Computed values

With DFT-LDA, we obtain for Mn$_{3}$SnN (R$\bar{3}$m) (ε$_{biax}$ = +0.8% in the (0001) plane) a DOS near E$_{F}$ (about ±0.4 eV) of 0.625 states/eV per atom and a maximum local spin moment of 2.980 μB. Experimentally, unstrained Mn3SnN (T1 tetragonal (c/a > 1)) has an ordered moment of 3.5 μB (for Mn, Mn(III) site, approximate, preliminary data, neutron diffraction).
With revPBE, we obtain for chalcopyrite ZnSnAs$_{2}$ (I$\bar{4}$2d) (at 3 gigapascals) (remark: without LO-TO splitting) a highest optical phonon frequency at Γ of 250 cm⁻¹.
With vdW-DF, we obtain for BVO$_{4}$ (I$\bar{4}$) (+1.6% uniaxial deformation along [110]) an average volume per atom of 14.4 Å3/atom.
With DFT (PBEsol), we obtain for ScGa$_{4}$Al$_{3}$N$_{8}$ (Pm) (-2% uniaxial deformation along [100]) an average electron effective mass of 0.25 m_0.
Calculations on TiSiO$_{4}$ (P$\bar{3}$m1) with DFT (PBE) yield an average electron effective mass of 1.27 m_0.
Calculations on HfSnO$_{4}$ (P$\bar{4}$m2) (constrained to the HfTiO$_{4}$ lattice) with PBEsol+U yield a theoretical bandgap energy of 1.96 eV.
Calculations on CdHfBi2 (R-3m) with DFT (PBE) (remark: without LO-TO splitting) yield a highest optical phonon frequency at Γ of 137 cm⁻¹.
With DFT (PBEsol), we obtain for Sb2SC (P63/mmc) a calculated density of 6.491 g/cm^3, an average nearest-neighbor distance ⟨d$_{NN}$⟩ of 2.565 Å, a cell length a of 3.589 Å, a unit-cell edge length c of 13.19 Å and a ⟨d⟩ from the Sb site to its 3 NNs of 2.472 Å.
Calculations on Ni2CuSn (P3m1) with r2SCAN meta-GGA yield a DOS near E$_{F}$ (about ±0.4 eV) of 0.535 states/eV per atom.
With DFT-LDA, we obtain for Co$_{4}$InTl (P$\bar{6}$m2) a calculated density of 11.56 g/cm^3, an average nearest-neighbor distance ⟨d$_{NN}$⟩ of 2.462 Å, a cell length a of 4.277 Å, a unit-cell edge length c of 5.031 Å and a ⟨d⟩ from the Tl site to its 11 NNs of 2.651 Å.
Calculations on GaAlP2 (R3m) (+1.5% uniaxial strain along [1-100]) with GFN1-xTB (tight binding) yield an average volume per atom of 22.1 Å3/atom.
Calculations on GeSn$_{5}$ (I$\bar{4}$m2) (at 1 gigapascals) with DFT-LDA (remark: doubtful) yield a DOS near E$_{F}$ (about ±0.2 eV) of 0.043 states/eV per atom.
With DFT (PBE), we obtain for Ag$_{2}$CuSn (P$\bar{6}$m2) (constrained to the Pd$_{2}$CuSn lattice) (remark: doubtful) a mean carrier speed at the Fermi energy of 9.589 10⁵ m/s.
With PET-MAD-S 1.6 (machine-learned potential), we obtain for ZrSiO$_{4}$ (Cmmm) (constrained to the GeSiO$_{4}$ lattice) (remark: without LO-TO splitting) a highest optical phonon frequency at Γ of 1109 cm⁻¹. When unstrained ZrSiO4 (zircon, tetragonal, I41/amd) is measured, the highest zone-centre phonon is 1008 cm⁻¹ (Raman spectroscopy).
With DFT (PBEsol), we obtain for CuCo (P$\bar{6}$m2) a DOS near E$_{F}$ (about ±0.2 eV) of 1.045 states/eV per atom, a mean carrier speed at the Fermi energy of 3.105 10⁵ m/s, a spin polarisation of the electronic states near the Fermi level of -66.82 % and a maximum local spin moment of 1.595 μB.
With SevenNet-0 (machine-learned potential), we obtain for Sr$_{2}$TiBiO$_{6}$ (P4/mmm) an average volume per atom of 14.5 Å3/atom.
With DFT-LDA, we obtain for CdZn$_{2}$O$_{3}$ (Cm) ([100]–[010] shear strain: +0.75%) a strain-induced change in total energy of 0.057 meV per atom and a shearing stress of 0.191 GPa.
With DFT (PBEsol), we obtain for ScYAl$_{2}$O$_{6}$ (P4/mmm) a directional harmonic mean hole mass ⟨1/m$_{h}$*⟩⁻¹ of 0.690 m_0.
With DFT (PBEsol), we obtain for MnVAsSb (P3m1) (at 2 GPa) a cell length a of 3.607 Å, a unit-cell edge length c of 5.928 Å, a calculated density of 7.522 g/cm^3, an average nearest-neighbor distance ⟨d$_{NN}$⟩ of 2.502 Å, a minimum distance from Sb to its nearest neighbors of 2.603 Å and a maximum first-shell Sb–neighbour separation r$_{max}$ of 2.676 Å.
With r2SCAN meta-GGA, we obtain for PbMnS$_{3}$ (P6$_{3}$mc) (remark: doubtful) a DOS near E$_{F}$ (about ±0.2 eV) of 0.119 states/eV per atom and a spin polarisation of the electronic states near the Fermi level of 21.73 %.
With DFT (PBEsol), we obtain for K$_{2}$ClBr (R$\bar{3}$m) (+2.25% biaxial strain parallel to (0001), zero out-of-plane strain) a strain-induced change in total energy of 2.158 meV per atom and a mean in-plane normal stress in the tension-positive convention of 0.786 GPa.
With optB86b-vdW, we obtain for a free-standing 2D crystal of Si a work function Φ of 4.68 eV.
With MACE-MPA-0 (machine-learned potential), we obtain for IrCuAl$_{2}$ (P4/mmm) a bulk modulus B$_{0}$ of 179 GPa.
Calculations on LaNiGa2 (Cmmm) (at 6 GPa) with DFT (PBEsol) yield an average volume per atom of 18.1 Å3/atom.